Simulation summary

Calculations on NaLiO [I4/mmm] with DFT (PBE) yield a crystal density of 1.629 g/cm^3, an average nearest-neighbour interatomic distance of 1.980 Å, a unit-cell edge length a of 9.042 Å, a cell length c of 4.583 Å and a closest interatomic contact involving lithium of 1.791 Å.

Calculations on InGaSeTe [Pbcm] with PET-MAD-S 1.6 (machine-learned potential) yield an ω_max(Γ) of the simulation cell of 255.9 cm-1 and a relative energy vs. Ima2 ordering of -0.672 meV per atom.

Calculations on Y2Zr2O7 [Fd-3m] with DFT (PBEsol) yield a CBM effective mass of 0.70 m0.

Calculations on LiPb2O6I [Fm-3m] (+3% biaxial strain in the (111) plane) with HSE06@PBE yield a calculated minimum direct band gap of 3.849 eV.

Calculations on MgMnO3 [I4/mcm] with DFT (PBEsol) yield a hole effective mass (harmonic mean over directions) of 2.316 m0 and a maximum local spin moment of 2.479 μB. In the lab, MgMnO3 (R-3) shows an ordered moment of 2.527 μB (for Mn, 3 K, powder neutron diffraction).

Calculations on Sn2SSe [P4/mmm] (-0.8% uniaxial strain along [100]) with WC yield an elastic strain energy of 0.345 meV per atom and a uniaxial tensile stress (negative in compression) of -0.487 GPa.

With DFT (PBEsol), we obtain for NbMoCo4 [F-43m] (-3.6% (001) biaxial strain) a near-Fermi-level density of states (DOS, window half-width ≈ 0.2 eV) of 1.663 states/eV per atom, an elastic strain energy of 43.83 meV per atom and a half-trace of the in-plane stress tensor (compression negative) of -17.26 GPa.

Calculations on an atomically thin sheet of MoSe2 with r2SCAN meta-GGA yield an average two-dimensional elastic modulus E_2D of 110.7 N/m.

Calculations on LuInGa2O6 [Cm] with MACE-MPA-0 (machine-learned potential) yield a bulk modulus K of 120 GPa.

Calculations on ZrSiO4 [P4/nbm] with DFT-LDA yield a calculated E_g of 3.4 eV. Measurements on ZrSiO4 (phase not stated) find a band gap of 6.5 eV.

Calculations on rocksalt CdTe with DFT-LDA (remark: without LO-TO splitting) yield a highest Γ-point phonon frequency of 91 cm-1. Experiment gives CdTe (F-43m) a highest zone-centre phonon of 141 cm⁻¹ (Raman scattering).

Calculations on CuPt-ordered In2AsSb with DFT (PBEsol) yield a volume of 31 Å³ per atom.